Calculated properties

cadmium thioaluminate (space group I$\bar{4}$), keeping the CdAl$_2$Se$_4$ lattice by r2SCAN -> lowest zone-center optical phonon frequency (negative if imaginary) 86.75 cm⁻¹, average ε$_∞$ 4.399, directionally averaged long-wavelength refractive index 2.097, extraordinary minus ordinary refractive index -0.027
La$_3$SSe$_2$Te$_3$Tl$_3$ (space group Cm) by PBE0 -> calculated band gap E$_g$ 2.61 eV
La$_2$P$_2$PdPt (space group P$\bar{6}$m2), -1% isotropic strain within the (0001) plane by HSE06 -> calculated band gap E$_g$ 0.00 eV
Cu2InAlOSe3 (space group P1) by r2SCAN (remark: without LO-TO splitting) -> maximum zone-center phonon frequency (no LO-TO splitting) 671 cm⁻¹
GeMgRb$_2$Te$_4$ (space group I$\bar{4}$2m), +0.8% isotropic strain within the (100) plane by PBEsol (remark: without LO-TO splitting) -> maximum zone-center phonon frequency (no LO-TO splitting) 258 cm⁻¹
HfPt$_2$S$_3$Se$_3$ (space group Cm) by rVV10 (remark: without LO-TO splitting) -> maximum zone-center phonon frequency (no LO-TO splitting) 318 cm⁻¹
CdIn$_4$P$_4$Se (space group R3m) by WC -> harmonic average of the effective mass of holes over crystal directions 0.128 m_0
Br$_4$Se$_4$TiZr (space group C2) by HSE06+D3(BJ) -> effective mass of electrons 0.89 m_0
B$_2$Cu$_2$STe$_3$ (space group C2) by WC -> effective mass of electrons 0.38 m_0
Al$_3$AsInPSb$_2$ (space group Cm) by PBEsol -> G$_H$ 30.21 GPa, E$_{VRH}$ 77.34 GPa, frequency of the highest optical mode at Γ in the computed cell 353.2 cm⁻¹, mixing energy relative to In$_4$PAsSb$_2$ and Al$_4$PAsSb$_2$ in the Cm structure 25.25 meV per atom, polycrystalline Poisson's ratio ν (Hill average) 0.280, H$_V$ (empirical estimate) 4.561 GPa
AlZn$_4$ (space group Cmmm), keeping the Au$_4$Al lattice by GAM -> electronic density of states near the Fermi level (within about 0.2 eV) 0.308 states/eV per atom
PdPt (space group P$\bar{6}$m2) by r2SCAN -> bulk elastic modulus 226 GPa
FeB-type HfSi (space group Pnma) by r2SCAN -> bulk elastic modulus 162 GPa
Ca2PtP (space group Amm2) by HSE06 -> calculated band gap E$_g$ 0.00 eV
GeMg$_2$N$_4$Si (space group I$\bar{4}$) by PET-OMat-S (machine-learned potential) -> G$_H$ 87.79 GPa, E$_{VRH}$ 221.6 GPa, C$_{11}$ 265.6 GPa, C$_{12}$ 87.47 GPa, C$_{13}$ 131.6 GPa, C$_{33}$ 176.1 GPa
hexagonal molybdenum ditelluride, +0.75% [1$\bar{1}$00] uniaxial strain by HSE06 -> calculated band gap E$_g$ 1.10 eV; vs expt.: unstrained MoTe2 (P63/mmc): band gap 1.0 eV (indirect, bulk)
AuFSSr (space group P4/nmm) by optB88-vdW -> volume 18.9 A^3/atom
Ti2Ir2BiSb (space group P-4m2), constrained to the Hf2Ir2BiSb lattice by optB88-vdW -> calculated smallest direct gap 0.583 eV
RbK2NaBr4 (space group P2/m) by AM05 -> calculated band gap E$_g$ 4.22 eV
In$_2$STe$_2$ (space group Cm) by r2SCAN -> average ε$_∞$ 7.391, directionally averaged long-wavelength refractive index 2.719
MgO$_2$Zn (space group P$\bar{4}$m2), -3% isotropic strain within the (001) plane by HSE06 -> calculated smallest direct gap 3.405 eV; vs expt.: MgO2Zn (alloy, P63mc): band gap 4.5 eV (film)
Cd$_2$SeTe$_3$Zn$_2$ (space group R3m) by GW (G₀W₀@r2SCAN) -> calculated band gap E$_g$ 1.22 eV
Co$_5$V (space group Cmmm) by MACE-MPA-0 (machine-learned potential) (remark: without LO-TO splitting) -> maximum zone-center phonon frequency (no LO-TO splitting) 246 cm⁻¹
In3Ga5Se5S3 (space group P3m1), at 4 GPa by r2SCAN+D3(BJ) -> calculated smallest direct gap 1.315 eV
MgO$_6$Zn$_5$ (space group P3m1) by r2SCAN -> a-axis lattice constant 3.243 Å, unit-cell edge length c 15.56 Å, crystallographic density D$_x$ 5.240 g/cm^3, average distance from each atom to its closest neighbor 1.970 Å
F$_6$NO$_2$P (space group C2/m) by rVV10 (remark: doubtful: two programs disagree under rVV10) -> volume 11.9 A^3/atom
Mg$_5$S$_2$Se$_2$Te$_2$Zn (space group P1) by PBEsol -> longitudinal sound velocity v$_l$ (polycrystalline) 4.458 km s⁻¹, shear sound speed (polycrystalline) 2.146 km s⁻¹, Debye characteristic temperature from elastic data 241.7 K
LaScSbTe (space group R3m) by HSE06 -> lowest zone-center optical phonon frequency (negative if imaginary) 110.6 cm⁻¹
Al$_4$AsPSb$_2$ (space group R3m) by PET-OMAD-S (machine-learned potential) -> formation energy per atom -0.25 eV atom⁻¹
NiPd$_2$Sn (space group P4/mmm) by r2SCAN -> longitudinal sound velocity v$_l$ (polycrystalline) 4.942 km s⁻¹, shear sound speed (polycrystalline) 2.516 km s⁻¹, Debye characteristic temperature from elastic data 340.3 K
AlCu$_4$Ti (space group F$\bar{4}$3m) by rev-vdW-DF2 -> electronic density of states near the Fermi level (within about 0.2 eV) 0.968 states/eV per atom
C$_3$Nb$_5$Ta (space group R3) by PET-MAD-S 1.6 (machine-learned potential) -> formation energy per atom -0.63 eV atom⁻¹